Calculated properties

| Compound | Space group | Case | Functional | Remark | Result | measured |
|---|---|---|---|---|---|---|
| YTeCl | P2<sub>1</sub>/m | - | r2SCAN+D4 | - | mean atomic volume 35 Å³/atom | - |
| demicheleite-(I) (bismuth sulfoiodide) | Pnma | - | HSE06 | - | computed energy gap 2.5 eV | band gap = 1.51 eV (powder, diffuse reflectance) |
| Sr<sub>4</sub>SiAs<sub>4</sub> | I-42m | - | r2SCAN+rVV10 | - | mean atomic volume 29 Å³/atom | - |
| In<sub>2</sub>Sn<sub>17</sub> | P1 | - | r2SCAN+rVV10 with independent particles and HSE06's gap, at long wavelengths | - | independent-particle birefringence Δn in the long-wavelength limit 0.489; independent-particle refractive index in the long-wavelength limit 4.38 | - |
| B-tantalum pentoxide | - | - | r²SCAN | - | volumetric mass density 8.75 g/cm3; energy above the lowest-energy combination of other phases -112 meV atom⁻¹; cohesive energy 7.39 eV/atom | Ta2O5 (orthorhombic): density = 8.02 g/cm³ (theoretical density); Ta2O5 (rhombic): cohesive energy = 7.1745 eV per atom (0 K) |
| Ca3PbO4 | Pm-3m | - | HSE06 | - | computed energy gap 1.6 eV | - |
| Hf2TiCS2 | R3m | - | r²SCAN | - | net magnetization 0.0 Bohr magnetons per atom | - |
| Rb<sub>2</sub>SBr<sub>6</sub> | Fm-3m | gap: HSE06, wavelength: 589, thickness: 500 | r2SCAN+rVV10 | - | computed E<sub>P</sub> at the smallest direct gap 2.06 eV | - |
| tin disulfide | R-3m | - | HSE06 | - | computed energy gap 2.3 eV | SnS2 (P-3m1): band gap = 2.34 eV (indirect absorption edge at 5-300 K) |
| Tb<sub>3</sub>Mg<sub>5</sub>Ni<sub>4</sub>H<sub>16</sub> | R3 | - | r²SCAN | 4f moments left out | net magnetization 0.0 Bohr magnetons per atom | - |
| CeRuGa<sub>2</sub> | Cmcm | - | PBE | - | computed energy gap 0.0 eV | - |
| half-Heusler MgPtSn | - | - | phonons alone in r2SCAN, at 300 K | - | electron λ<sub>mfp</sub> (300 K, r2SCAN) 14.2 nm | - |
| ordered Zr<sub>0.5</sub>Ti<sub>0.5</sub>N | R-3m | - | PBEsol | - | electron-phonon-coupling-weighted log-average phonon energy 32.6 meV; clean-limit London penetration depth 34 nm; coherence length ξ of the defect-free superconductor 69 nm; superconducting gap variation over the Fermi surface 40 %; product λ⟨ω²⟩ of EPC constant and mean square phonon frequency 1153 meV² | - |
| TlNi2S3 | R-3m | gap: HSE06, wavelength: 589, thickness: 500 | r2SCAN+rVV10 | - | computed E<sub>P</sub> at the smallest direct gap 0.33 eV | - |
| Dion–Jacobson CsBa<sub>2</sub>Ta<sub>3</sub>O<sub>10</sub> | - | - | HSE06 | - | formation energy from the elements -3.0 eV/atom | - |
| Pd<sub>2</sub>ZnSb | Fm-3m | - | r²SCAN | - | computed energy gap 0.0 eV | - |
| Pb<sub>2</sub>GaNbO<sub>6</sub> | Cm | - | r²SCAN | - | mean atomic volume 13 Å³/atom | - |
| KCo<sub>4</sub>(PO<sub>4</sub>)<sub>3</sub> | Pnnm | - | r2SCAN+U | - | formation energy from the elements -2.1 eV/atom | - |
| SrNiIn4 | Cmcm | - | r2SCAN+rVV10 | - | planar-surface α<sub>s</sub> 31 %; LSPR quality factor −ε′/ε″ (λ = 1064 nm) 0.39; R(1064 nm) 72 %; visible light transmittance of a film 10 nm thick 22 %; absolute reflectance anisotropy between polarizations at 1064 nm 11 points; ratio of the second-largest to the largest principal plasma energy 0.79 | - |
| double perovskite Cs2AgInF6 | Fm-3m | - | r2SCAN+rVV10 | - | formation energy from the elements -2.7 eV/atom | - |
| zirconium silicon telluride | P-6m2 | - | r2SCAN+rVV10 | - | computed energy gap 0.0 eV | - |
| La<sub>3</sub>Te<sub>4</sub> | I-43d | - | a learned potential, quasi-harmonic to first order, on a structure that the potential relaxed and DFT didn't | - | MLIP-predicted c-axis CTE at 300 K 14.9 ×10⁻⁶ K⁻¹ | - |
| Nb<sub>3</sub>Pd | Pm-3n | - | r2SCAN, from the optical spectrum | - | plasma frequency ω<sub>p</sub> of the free electrons 3.01 eV | - |
| BeV<sub>2</sub>O<sub>6</sub> | C2 | - | r2SCAN+rVV10 | - | computed direct gap E<sub>g</sub>^dir 3.15 eV | - |